Calculated properties

* L12 AgCu<sub>3</sub>, (1 1 1) surface plane, 4.3 Å thick film: PBEsol density of states within about 0.2 eV of the Fermi level 0.296 states/eV per atom
* La2SnO5 (Pbam): HISS calculated band gap 4.65 eV
* La<sub>5</sub>In<sub>2</sub>As (I4/mcm), neutral As<sub>In</sub>, 32 atoms/cell: r2SCAN+SOC density of states within about 0.4 eV of the Fermi level 0.922 states/eV per atom
* CsSnF<sub>3</sub> (Pnma), neutral V<sub>F</sub> (site 1 of 3), 40 atoms/cell: HSE06 calculated widest gap near the Fermi level 2.724 eV, calculated gap between filled and empty levels 0.657 eV, net spin moment of the cell 1 μB, largest spin moment on one atom 0.046 μB
* Sc<sub>4</sub>AlInN<sub>6</sub> (Cmmm): LDA (VWN) (remark: doubtful) electron effective mass 0.24 electron masses
* Hf<sub>2</sub>ZnC (P6<sub>3</sub>/mmc), B<sub>C</sub>, 1-in-8 replacement: r2SCAN+SOC (remark: doubtful: it includes the strain energy of another functional's geometry) substitution energy 1.40 eV
* Ir<sub>2</sub>PdNi (R-3m), (11-20) surface plane, 6.7 Å thick film: SOGGA work function 4.86 eV
* Sc6MnBi2 (P-62m): r2SCAN formation energy -0.44 eV per atom
* SrPd<sub>2</sub>Au<sub>4</sub> (I4/mmm), (1 0 0) surface plane, 3.5 Å thick film: HISS calculated band gap 0.00 eV
* Ti<sub>6</sub>Al<sub>2</sub>PN (C2/m): SevenNet-0 (machine-learned potential) shear modulus (Hill average) 39.42 GPa, Young's modulus (Hill average) 106.3 GPa, highest zone-centre vibration of the computed cell 516.8 cm⁻¹, Poisson's ratio (Hill average) 0.349, longitudinal speed of sound in a polycrystal 6.435 km/s, transverse speed of sound in a polycrystal 3.099 km/s
* Pt2Ni2GeSi (P4mm), Pd substituting for Ni, 1 in 8: HSE06 density of states within about 0.4 eV of the Fermi level 0.114 states/eV per atom
* Pt<sub>5</sub>Ge<sub>2</sub> (C2/c): PET-MAD-S 1.6 (machine-learned potential) (remark: doubtful; without LO-TO splitting) highest zone-center phonon 242 cm⁻¹
* LaNiSb<sub>2</sub> (P4/nmm): PBEsol density of states within about 0.4 eV of the Fermi level 0.629 states/eV per atom
* In<sub>2</sub>Te (C2/m), (1 1 0) surface plane, 8.2 Å thick film: mBEEF (remark: doubtful: it includes the strain energy of another functional's geometry) surface energy 0.07 J/m²
* 4H-AgI, atomically thin sheet, 2 ML: LDA ionization energy 5.84 eV
* Y<sub>6</sub>FeSn<sub>2</sub> (P-62m): PBEsol+SOC density of states within about 0.2 eV of the Fermi level 0.835 states/eV per atom, largest spin moment on one atom 1.413 μB, largest orbital moment on one atom, in size 0.037 μB
* tiemannite (HgSe), Re<sub>Hg</sub>, 1-in-16 replacement: r2SCAN (remark: doubtful: the moment doesn't fit the electron count, so bands are partly filled on this k-mesh) net spin moment of the cell 0.747 μB, largest spin moment on one atom 0.166 μB
* ordered Hg<sub>0.75</sub>Zn<sub>0.25</sub>S (Cm): PBEsol calculated band gap 0.00 eV
* UCoAl (P-62m): PBEsol+SOC (remark: doubtful) calculated band gap 0.00 eV; vs experiment: band gap = 0 eV (a metal, no gap)
* Cs2CaI4 (I4/mmm), (100) surface, 6.0 Å film: HISS ionization energy 6.69 eV
* MnPd4Pt (C2/m): PET-OMat-S (machine-learned potential) (remark: not the ground state) formation energy -0.19 eV per atom
* Ti<sub>2</sub>MoSi<sub>2</sub> (P4/mbm), W<sub>Mo</sub>, 1-in-6 replacement: LDA density of states within about 0.4 eV of the Fermi level 0.514 states/eV per atom
* stannite-type Cu<sub>2</sub>ZnSiTe<sub>4</sub>, Ga<sub>Cu</sub>, 1-in-8 replacement: r2SCAN lattice constant a 6.054 Å, lattice constant c 11.91 Å, mean distance from the doped site to its 4 nearest neighbours 2.684 Å, change in volume per atom 2.607 %
* Bi3InS6 (Cmc21), neutral Bi vacancy (site 1 of 2), 40-atom cell, from the pure elements: BEEF-vdW (remark: doubtful: it includes the strain energy of another functional's geometry) formation energy 3.39 eV